Simulation summary

compound & space group & system & theory & remark & result & lab value \\
\hline
Ta$_{6}$GeSi & Pm$\bar{3}$ & -1% isotropic strain within the (110) plane & DFT (PBEsol) & - & electronic density of states near the Fermi level (within about 0.2 eV) 1.026 states/eV per atom; E$_{strained}$ − E$_{unstrained}$ 3.668 meV per atom; mean biaxial stress (tension positive) -3.430 GPa & - \\
NiTi martensite & - & -4.5% isotropic strain within the (010) plane & DFT (PBEsol) & - & electronic density of states near the Fermi level (within about 0.2 eV) 0.879 states/eV per atom; average v$_{F}$ 1.877 10⁵ m/s; E$_{strained}$ − E$_{unstrained}$ 37.23 meV per atom; mean biaxial stress (tension positive) -10.27 GPa & - \\
Fe$_{3}$Sn & Pm$\bar{3}$m & - & revTPSS & - & electronic density of states near the Fermi level (within about 0.2 eV) 0.690 states/eV per atom; average v$_{F}$ 3.349 10⁵ m/s; spin polarization ratio near the Fermi energy -12.84 %; highest spin magnetic moment among all atomic sites 2.375 Bohr magnetons & Fe3Sn (D0_19, P63/mmc): ordered moment 2.27 μB (for Fe, 77 K) \\
zinc blende FeO & - & - & DFT (PBE) & not the ground state & electronic density of states near the Fermi level (within about 0.2 eV) 0.930 states/eV per atom; average v$_{F}$ 1.697 10⁵ m/s; spin polarization ratio near the Fermi energy -97.31 %; highest spin magnetic moment among all atomic sites 3.722 Bohr magnetons & FeO (Fm-3m): ordered moment 4.03 μB (for Fe, for the composition Fe₀.₉₉O, at 8 K, by neutron diffraction, on a powder) \\
Ba3Al2Si2 & Immm & +1% biaxial strain in the (001) plane, other dimensions held & DFT-LDA & - & electronic density of states near the Fermi level (within about 0.2 eV) 0.465 states/eV per atom & - \\
PbSi$_{4}$C$_{2}$Ge$_{3}$ & R3m & - & GFN1-xTB (tight binding) & - & electronic density of states near the Fermi level (within about 0.2 eV) 0.224 states/eV per atom & - \\
Co$_{2}$AgSn & Fm$\bar{3}$m & - & DFT (PBE) & not the ground state & electronic density of states near the Fermi level (within about 0.2 eV) 1.299 states/eV per atom; average v$_{F}$ 2.731 10⁵ m/s; spin polarization ratio near the Fermi energy -56.21 %; highest spin magnetic moment among all atomic sites 0.881 Bohr magnetons; intraband plasma frequency ω$_{p}$ (isotropic average) 5.290 eV; ⟨ρλ⟩ (orientational average) 6.954 10⁻¹⁶ Ω m² & - \\
Sn$_{2}$TiTaO$_{6}$ & Pmm2 & -1% isotropic strain within the (001) plane & DFT (PBEsol) & - & electronic density of states near the Fermi level (within about 0.2 eV) 0.361 states/eV per atom; E$_{strained}$ − E$_{unstrained}$ 2.986 meV per atom; mean biaxial stress (tension positive) -3.429 GPa & - \\
LiYAgP$_{2}$ & Pmmm & uniaxial strain ε = +1% along [010] & optB88-vdW & - & electronic density of states near the Fermi level (within about 0.2 eV) 0.361 states/eV per atom & - \\
InN & P-6m2 & at 3 GPa & DFT (PBE) & - & electronic density of states near the Fermi level (within about 0.2 eV) 0.167 states/eV per atom; average v$_{F}$ 3.991 10⁵ m/s; enthalpy referenced to the hexagonal wurtzite (WZ) structure 530.4 meV per atom & - \\
BiCoO3 & P4mm & at 6 GPa & DFT (PBEsol) & doubtful & electronic density of states near the Fermi level (within about 0.2 eV) 0.505 states/eV per atom & - \\
W$_{2}$IrNi & Pmmm & - & DFT (PBE) & - & electronic density of states near the Fermi level (within about 0.2 eV) 0.720 states/eV per atom; average v$_{F}$ 3.836 10⁵ m/s & - \\